Computed values

Compound & Space group & Theory & Atomic volume [A^3/atom] & experiment \\
\hline
rhombohedral Cr1 H6 Li3 & R3̄c, no. 167 & r2SCAN & 9.0 & - \\
monoclinic O12 Pu4 Sr1 & C2/m, no. 12 & r2SCAN+U & 16.9 & - \\
monoclinic K1 Na1 Np1 O3 & P2₁/m, no. 11 & r2SCAN & 16.5 & - \\
monoclinic Bi8 K2 S13 & C2/m, no. 12 & r2SCAN+rVV10 & 26.8 & - \\
tetragonal Ce2 Ga12 Pd1 & P4/nbm, no. 125 & r2SCAN & 19.2 & volume 19.31 Å³/atom (diffraction) \\
NaNiCo2F8 & Cmmm & r2SCAN+U & 11.7 & - \\
orthorhombic Ce2 Cs1 Se6 & Immm, no. 71 & r2SCAN+rVV10 & 30.7 & - \\
monoclinic Ba4 Cu5 O14 Y2 & Cm, no. 8 & r2SCAN & 13.8 & - \\
MgTiRhAl & F-43m & r2SCAN & 15.1 & - \\
cubic Li1 Pt1 Sn1 Y1 & F4̄3m, no. 216 & r2SCAN & 18.8 & - \\
cubic Co1 In1 Ni1 Zr1 & F4̄3m, no. 216 & r2SCAN & 15.6 & - \\
orthorhombic Pd1 Rh4 V3 & Pmma, no. 51 & r2SCAN & 13.6 & - \\
monoclinic Al2 La3 O9 Ti1 & C2/m, no. 12 & r2SCAN+U & 11.4 & - \\
monoclinic Ni1 Si1 & C2/m, no. 12 & r2SCAN & 12.0 & Ni1 Si1 (Pnma): volume 12.15 Å³/atom (diffraction) \\
cubic In1 Ru4 Sb12 & Im3̄, no. 204 & r2SCAN & 24.1 & - \\
tetragonal In1 Pd6 Ti1 & P4/mmm, no. 123 & r2SCAN & 15.4 & - \\
orthorhombic Au2 Pd3 Zn1 & Cmmm, no. 65 & r2SCAN & 15.5 & - \\
trigonal Cr2 Mg1 O8 Ra1 & P3̄m1, no. 164 & r2SCAN & 16.0 & - \\
tetragonal Au2 Cu1 Pd1 & P4/mmm, no. 123 & r2SCAN & 15.4 & - \\
monoclinic La10 Sb3 Se7 & C2/m, no. 12 & r2SCAN+rVV10 & 30.1 & - \\
BaZnInBi2 & C2/m & r2SCAN+rVV10 & 33.0 & - \\
triclinic C₁₈H₃₄N₄O₆ & P1̄, no. 2 & r2SCAN+rVV10 & 7.9 & - \\
KInGa2I4 & P2/m & r2SCAN+rVV10 & 38.2 & - \\
rhombohedral Br6 Er1 Rb1 Tl2 & R3, no. 146 & r2SCAN+rVV10 & 37.3 & - \\
tetragonal Au1 Ge2 La1 Ni1 & I4̄m2, no. 119 & r2SCAN & 19.1 & - \\
Rb3YNp2Te6 & C2/m & r2SCAN+rVV10 & 38.2 & - \\
orthorhombic Nb2 O5 & P2₁2₁2₁, no. 19 & r2SCAN & 14.6 & Nb2 O5 (C2/c): volume 11.91 Å³/atom (diffraction) \\
tetragonal Ag3 Ga4 Sr2 Zn1 & P4̄m2, no. 115 & r2SCAN & 21.5 & - \\
tetragonal Ag12 Al3 Ga1 & P4/mmm, no. 123 & r2SCAN & 16.7 & - \\
orthorhombic In1 Ta5 & Cmmm, no. 65 & r2SCAN & 18.5 & - \\
orthorhombic Ge4 Ir2 La3 Pt2 & Immm, no. 71 & r2SCAN & 20.8 & - \\
orthorhombic Al5 Ba1 Ni1 Pt1 & Imm2, no. 44 & r2SCAN & 19.2 & - \\